Calculated properties

Task: estimate the PBE+D3(BJ) result for a S_Se^{0} center (site 2 of 3) in SSeZr (P3m1) (36-atom supercell, referenced to the pure elements).
Answer: defect formation energy -0.5 eV

Q: What does DFT (r2SCAN) give for a (11-20) thin film of ordered In0.5Ga0.5N (≈8-Å-thick layer, indices in the ordered crystal's lattice basis)?
A: The ionization energy is 5.5 eV.

Q: What does PET-OMat-S (machine-learned potential) give for an Al_In^{0} center (next to 4 P) in Al3As2In3P4 (Cm) (36-atom supercell, referenced to the pure elements)?
A: The defect formation energy is -0.8 eV.

Q: What does DFT (PBEsol) give for the (1 1 1) Cl6Rb2Sb surface (Fm-3m) (17.5 Å thick film)?
A: The surface energy is 0.1 J/m2.

Task: estimate the HSE06@PBE result for the (1 1 0) zinc-blende aluminium nitride surface (18.5 Å thick film).
Answer: theoretical smallest direct gap 4.278 eV
As measured, AlN (F-43m) has a smallest direct gap of 5.93 eV (film, spectroscopic ellipsometry).

Q: What does revPBE give for the (1 0 0) LaScTe surface (P4/nmm) (11.1 Å thick film)?
A: The density of states within about 0.2 eV of the Fermi level is 1.131 states/eV per atom.

Task: estimate the DFT-LDA result for iron thiophosphate (C2/m).
Answer: theoretical band gap 0.0 eV

Q: What does DFT (PBE) give for the (0 0 1) KSbSe2 surface (P2/c) (6.3 Å thick film)?
A: The electron affinity is 3.8 eV.

Task: estimate the DFT (r2SCAN) result for the (11-20) Al2InN2P surface (P3m1) (3.5 Å thick film).
Answer: theoretical smallest direct gap 2.529 eV

Q: What does DFT (PBEsol) give for Ba2CuHgO4 (P4/mmm)?
A: The density of states within about 0.4 eV of the Fermi level is 0.105 states/eV per atom.

Q: What does PET-OMat-S (machine-learned potential) give for HfO4Sn (Cmmm)?
A: The volume is 13 Å³/atom.

Q: What does DFT (PBEsol) give for the (1 1 1) B32 LiZn surface (3.5 Å thick film)?
A: The density of states within about 0.2 eV of the Fermi level is 0.273 states/eV per atom.

Q: What does DFT (PBEsol) give for a Sn_Sb center in Al3As2Sb (Imm2) (site fraction 1/5) (remark: doubtful)?
A: The net spin moment of the cell is 0.470 μB and the largest spin moment on one atom is 0.051 μB.

Q: What does WC give for the (1 0 0) As2BaCa2 surface (Cmc2_1) (4.6 Å thick film)?
A: The electron affinity is 1.5 eV.

Q: What does hybrid DFT (HSE06) give for the (11-20) Be3S2Se2Zn surface (R3m) (5.4 Å thick film)?
A: The electron affinity is 3.8 eV.

Task: estimate the DFT (PBEsol) result for Te substituting for P (next to 4 In) in In4GaP2As3 (R3m) (25% Te).
Answer: lattice constant a 4.242 Å, lattice constant c 52.62 Å, mean distance from the doped site to its 4 nearest neighbours 2.896 Å and change in volume per atom 5.044 %

Task: estimate the DFT (r2SCAN) result for a Sc_Hf center in hexagonal Laves phase Al2Hf (site fraction 1/12).
Answer: substitution energy 0.1 eV

Task: estimate the DFT (PBE) result for the (1 0 0) As2Pd2Sr surface (P4/nmm) (9.0 Å thick film).
Answer: surface energy 0.7 J/m2

Q: What does DFT (r2SCAN) give for the (0 0 1) Cu2Ti surface (Cmcm) (8.7 Å thick film)?
A: The density of states within about 0.2 eV of the Fermi level is 0.619 states/eV per atom.

Q: What does DFT (r2SCAN) give for the (1 0 0) dimanganese antimonide surface (P4/nmm) (3.9 Å thick film) (remark: not the ground state)?
A: The net moment is 2.6 μB/atom.

Task: estimate the r²SCAN+rVV10 result for an atomically thin sheet of CuI8Ni3 (C2/m) (layer count 1).
Answer: net moment 0.5 μB/atom

Q: What does DFT (PBEsol) give for C2SSeTi8 (C222)?
A: The energy of formation is -0.5 eV/atom.

Task: estimate the DFT-LDA result for the (1 1 0) CsCl-type AgLi surface (Pm-3m) (8.9 Å thick film) (remark: doubtful: it includes the strain energy of another functional's geometry).
Answer: surface energy 0.8 J/m2

Task: estimate the EAM (force field) result for the (10-10) AgAl surface (R-3m) (4.2 Å thick film).
Answer: surface energy 1.1 J/m2